DFT results

At the N12 level, the (010) surface of V5Ru6Si [Cmmm] (12.7 Å film) shows a work function Φ of 4.4 eV.
At the r2SCAN level, the Zn<sub>Ag</sub> defect (next to 12 Ag) in Ag<sub>3</sub>Cu<sub>2</sub> [P4/mmm] (substitution level 1/24) shows a DOS near E<sub>F</sub> (about ±0.4 eV) of 0.270 states/eV per atom.
At the PBEsol level, the Zr<sub>Al</sub> defect (site 2 of 3) in FeAl<sub>6</sub> [Cmcm] (substitution level 1/24) shows a substitution energy of -0.4 eV.
At the r2SCAN level, Zr<sub>3</sub>Ru<sub>4</sub>Ga [R-3m] shows a cell length a of 4.521 Å and a c-axis lattice parameter of 22.14 Å.
According to PET-OMat-S (machine-learned potential), the neutral Vac<sub>N</sub> defect in In<sub>4</sub>NP<sub>3</sub> [Amm2] (relative to the pure elements, supercell of 32 atoms) has a ΔE<sub>f</sub> of 0.4 eV.
According to PET-OMAD-S (machine-learned potential), Nb<sub>9</sub>Pd<sub>25</sub>Ge<sub>2</sub> [Cm] (small pair separation) has a pair interaction energy (negative = attractive) of 0.527 eV.
According to r²SCAN+rVV10, CrPS4 [C2/m] has a cell length a of 10.88 Å, a lattice parameter b of 7.269 Å, a c-axis lattice parameter of 6.152 Å, a volumetric mass density of 2.886 g/cc, a ⟨d<sub>NN</sub>⟩ of 2.104 Å and a ∠(a, c) of the conventional cell of 92.09 degrees. Experimentally, it has a = 10.857, b = 7.248, c = 6.142 Å (powder X-ray diffraction, on the paper's own axes). Experimentally, CrPS4 (C2) has a density of 2.88 g/cm³ (directly measured density).
At the HSE06+D3(BJ) level, a vanadium-on-gallium substitution in 2H β-gallium selenide (substitution level 1/16) (remark: doubtful: it includes the strain energy of another functional's geometry) shows a substitution energy of 0.8 eV.
According to MS-PBEl, a (10-10)-oriented surface of MgHfSn<sub>2</sub> [R-3m] (film thickness 5.7 Å) (remark: doubtful) has a DOS near E<sub>F</sub> (about ±0.2 eV) of 0.553 states/eV per atom.
According to r²SCAN+SOC, Sr6AgCu [P-31c] has a DOS near E<sub>F</sub> (about ±0.4 eV) of 0.892 states/eV per atom.
According to r²SCAN+D3(BJ), the Al<sub>Sn</sub> defect (site 2 of 3) in HfSn<sub>3</sub>S<sub>5</sub>Se<sub>3</sub> [Pm] (substitution level 1/9) has a cell length a of 8.833 Å, a lattice parameter b of 3.654 Å, a c-axis lattice parameter of 8.931 Å, an average distance from the dopant site to its 6 nearest neighbors of 2.504 Å and a ΔV<sub>atom</sub>/V<sub>atom</sub> of -1.290 %.
At the SOGGA level, a (110)-oriented surface of Cs<sub>2</sub>Pt<sub>3</sub>Te<sub>4</sub> [Fmmm] (film thickness 9.0 Å) shows a work function Φ of 4.1 eV.
At the PBEsol level, CdSiP2 [I-42d] shows a volume per atom of 21 A^3/atom.
According to r²SCAN+D4, the neutral Vac<sub>Cu</sub> defect (site 1 of 3) in CaCu<sub>12</sub> [C2/m] (26-atom simulation cell) has a DOS near E<sub>F</sub> (about ±0.4 eV) of 0.300 states/eV per atom.
According to SevenNet-l3i5 (machine-learned potential), a neutral Sc vacancy (8-fold site) in Sc3Rh4Ga [R-3m] (32-atom cell, from the pure elements) has a ΔE<sub>f</sub> of 3.0 eV.
According to rev-vdW-DF2, a (110) film of W2PtPd3 (about 9 Å thick (on the ordered crystal's own axes), with Ag for the outermost Pd) has a calculated VBM–CBM gap of 0.0 eV.
At the r2SCAN level, the (11-20) surface of SrLaPt2As2 [P-3m1] (8.6 Å film) shows a DOS near E<sub>F</sub> (about ±0.2 eV) of 0.763 states/eV per atom.
At the rVV10 level, the (100) surface of CuMoO4-III [P-1] (13.9 Å film) (remark: not the ground state) shows an electron affinity of 5.0 eV.
According to HSE06+D3, a sheet of Sc2S2BrI [Pmm2] (1 layer) has a cleavage energy E<sub>cl</sub> of 0.2 J m⁻².
At the rVV10 level, the Li<sub>Sn</sub> defect (6-fold site) in tritin tetroxide [P2<sub>1</sub>/c] (substitution level 1/12) shows an average distance from the dopant site to its 6 nearest neighbors of 2.219 Å and a ΔV<sub>atom</sub>/V<sub>atom</sub> of -4.403 %.
At the BEEF-vdW level, the neutral Pt<sub>Si</sub> defect (9-fold site) in Pt<sub>2</sub>NiSi<sub>4</sub> [R-3m] (relative to the pure elements, supercell of 28 atoms) shows a ΔE<sub>f</sub> of 0.1 eV.
According to r2SCAN, the Sn<sub>Mg</sub> defect in MgZrCo<sub>4</sub> [F-43m] (substitution level 1/4) has a DOS near E<sub>F</sub> (about ±0.4 eV) of 0.895 states/eV per atom, a spin polarisation near the Fermi level of -48.40 % and a maximum spin magnetic moment on a single atom of 1.657 Bohr magnetons.
According to r2SCAN, the Rh<sub>Co</sub> defect in cubic Laves phase TaCo<sub>2</sub> (substitution level 1/16) has a cell length a of 6.787 Å, an average distance from the dopant site to its 6 nearest neighbors of 2.462 Å and a ΔV<sub>atom</sub>/V<sub>atom</sub> of 1.475 %.
At the PET-OMat-S (machine-learned potential) level, the (110) surface of Mn4Fe2PtNi3 [P4mm] (8.1 Å film) shows a surface energy of 2.0 J m⁻².
At the PBEsol level, a vanadium-on-molybdenum substitution in TiMoAlN [P6<sub>3</sub>mc] (substitution level 1/8) shows a DOS near E<sub>F</sub> (about ±0.4 eV) of 0.572 states/eV per atom.
At the PBEsol level, Pb substituting for Pt in Fe2Co2PtNi7 [P4/mmm] (1 in 4) shows a DOS near E<sub>F</sub> (about ±0.4 eV) of 1.064 states/eV per atom, a spin polarisation near the Fermi level of -41.69 %, a net magnetic moment of the simulation cell (spin only) of 50.69 Bohr magnetons and a maximum spin magnetic moment on a single atom of 2.755 Bohr magnetons.
At the r2SCAN level, MoVSe<sub>4</sub> [Pm] shows a DOS near E<sub>F</sub> (about ±0.2 eV) of 0.569 states/eV per atom.
According to HISS, a (10-10)-cut slab of Nb<sub>2</sub>IrAl<sub>3</sub> (film thickness ~9 Å, plane indexed on the ordered lattice) has a calculated VBM–CBM gap of 0.0 eV.
According to v2-sregTM, a (100)-oriented surface of AuAl [Pnma] (film thickness 12.4 Å) (remark: doubtful) has a DOS near E<sub>F</sub> (about ±0.2 eV) of 0.367 states/eV per atom.
At the r²SCAN+SOC level, Cs2SnCl6 [P-3m1] (remark: doubtful) shows a m<sub>h</sub>* (harmonic average over directions) of 3.189 m₀.
According to PBEsol, Ca<sub>3</sub>InO [P6<sub>3</sub>/mmc] has a lowest zone-centre optic mode frequency (negative when imaginary) of 65.88 cm^-1.
According to HSE12s+SOC, the (100) surface of Zr2PdH2 [I4/mmm] (4.7 Å film) has a calculated VBM–CBM gap of 0.0 eV.